When unstrained TlInS2 (monoclinic layered, C2/c) is measured, the smallest direct gap is 2.28 eV (300 K, optical measurements).
Task: estimate the r²SCAN result for TlInS2-II ([0001], [11-20] shear strain component = +4.5%).
Answer: calculated lowest direct bandgap 1.567 eV

Q: What does PBE0@PBE give for GeSi2N4 in P2_1/m?
A: The calculated lowest direct bandgap is 5.982 eV.